With PBE+D3(BJ), we obtain for a neutral O interstitial in InGaS2 in R3m (28-atom cell, from the pure elements) a formation energy of -0.5 eV.
With PW91, we obtain for an As dopant on a Se site (As_Se) in a sheet of BiSbSeTe2 (1 of 4 replaced) (remark: doubtful) a net spin magnetisation per cell of 0.095 μB and a largest atomic spin magnetic moment of 0.025 μB.
When HfO2 (Pbca) is measured, a = 5.06, b = 10.017, c = 5.228 Å (diffraction, on the paper's own axes). When HfO2 (phase not stated) is measured, the density is 10.108 g/cm³ (X-ray diffraction). With PBEsol, we obtain for HfO2 in Pbca, no. 61 a cell length a of 5.152 Å, a b-axis length of 5.270 Å, a lattice parameter c of 10.11 Å, a crystallographic density D_x of 10.19 g/cm³, a mean NN distance of 2.089 Å and a minimum interatomic distance of 2.048 Å.
Calculations on the neutral Ta vacancy (V_Ta) in TaWSe4 in P-6m2, no. 187 (periodic cell with 24 atoms) with r²SCAN+rVV10 yield a mean density of states in a window of roughly ±0.4 eV centred on E_F of 0.266 states/eV per atom.
With HSE06@PBE, we obtain for the neutral Te vacancy (V_Te) (site 1 of 6) in Cd5HgTe6 in P3m1, no. 156 (periodic cell with 36 atoms) a calculated widest DOS gap near the Fermi level E_F of 1.674 eV and a calculated ε(lowest unoccupied) − ε(highest occupied) of 1.674 eV.
With PBE, we obtain for a (100) film of WGeSi (about 8 Å thick, with Ta for the outermost Ge) a mean density of states in a window of roughly ±0.2 eV centred on E_F of 0.689 states/eV per atom.
With PBEsol, we obtain for the (001) surface of TiVSi4 in P2/c (8.1 Å film) a WF of 4.2 eV.
With PBE+D3(BJ), we obtain for a sheet of PdTa2S2Se4 in Cm (2 layers) an energy of cleavage of 0.6 J/m².
Calculations on a Cl dopant on a Se site (Cl_Se) in SnSSe in P3m1, no. 156 ((0001)-oriented, in-plane biaxial strain of -1.2%, 1 of 9 sites doped) with PET-OMat-S+D3(BJ) (machine-learned potential) yield a ΔE_sub of -1.2 eV.
With r2SCAN, we obtain for Ca2OsH6 in Fm-3m a calculated VBM–CBM gap of 3.1 eV.
With PBE+D3(BJ), we obtain for an In dopant on a W site (In_W) (next to 6 Se) in W2Mo2S3Se5 in P3m1, no. 156 (1 of 6 replaced) a calculated ε(lowest unoccupied) − ε(highest occupied) of 0.000 eV.
Calculations on the (101) surface plane of Ba3In2O6 in I4/mmm, no. 139 (film thickness 4.1 Å) with PBEsol yield a surface energy per unit area of 0.7 J/m².
Calculations on the (100) surface plane of D022 NbAl3 (film thickness 5.8 Å) with PET-MAD-S 1.6 (machine-learned potential) yield a surface energy per unit area of 2.2 J/m².
Calculations on the neutral Cu vacancy (V_Cu) (next to 4 Al and 8 Cu) in Cu3Al in Pmmm, no. 47 (in the aluminum-rich limit, using a cell of 32 atoms) with r2SCAN yield a formation energy of 0.8 eV.
With r2SCAN, we obtain for neutral Fe on the Mn site (Fe_Mn) in MnFe in Pm-3m, no. 221 (periodic cell with 32 atoms) a mean density of states in a window of roughly ±0.4 eV centred on E_F of 1.006 states/eV per atom, a spin polarisation in the vicinity of the Fermi level of -71.82 %, a net spin magnetisation per cell of 100.7 μB and a largest atomic spin magnetic moment of 3.579 μB.
Calculations on a sheet of AlCl3 in C2/m, no. 12 (2-layer-thick film) with PBE+D4 yield an ionization potential (IP) of 7.9 eV.
With PBE, we obtain for Mg2SO in P4/mmm, no. 123 a crystallographic density D_x of 2.835 g/cm³, a mean NN distance of 2.400 Å, an average distance from O to its 6 nearest neighbors of 2.419 Å and an average distance from S to its 6 nearest neighbors of 2.419 Å.
With WC, we obtain for the (010) surface plane of Pt2Si in Pnma, no. 62 (film thickness 3.6 Å) (remark: doubtful) a mean density of states in a window of roughly ±0.2 eV centred on E_F of 0.397 states/eV per atom.
In experiments on bulk CdTe (F-43m), the band gap is 1.56 eV (bulk). Calculations on the (110) surface plane of zinc-blende CdTe in F-43m, no. 216 (film thickness 11.7 Å) with HSE06@PBE yield a calculated VBM–CBM gap of 1.9 eV.
With PBE, we obtain for the (100) surface plane of CoNi2Si6 in Immm, no. 71 (film thickness 7.6 Å) a WF of 4.9 eV.
As measured, SnS2 (hexagonal, P-3m1) has a formation enthalpy of -153.6 kJ/mol (298.15 K). Calculations on SnS2 in Fd-3m, no. 227 with PBE (remark: doubtful: it includes the strain energy of another functional's geometry) yield an E_f of -0.3 eV per atom.
With PBEsol, we obtain for the (110) surface plane of ordered Sc0.5In0.5N in P4/mmm, no. 123 (film thickness 9.1 Å) a mean NN distance of 2.215 Å, a slab thickness between the outermost nuclei of 6.942 Å and a minimum interatomic distance of 2.143 Å.
Calculations on PdAuSn2 in P-3m1, no. 164 with PBEsol yield a mean density of states in a window of roughly ±0.2 eV centred on E_F of 0.384 states/eV per atom and a mean Fermi velocity ⟨v_F⟩ of 8.853 10⁵ m/s.
With PBEsol, we obtain for the neutral In vacancy (V_In) in InAlO3 in R3c, no. 161 (periodic cell with 40 atoms) an average nearest-neighbor outward relaxation at the defect site of 0.142 Å and a largest atomic shift in the host crystal of 0.185 Å.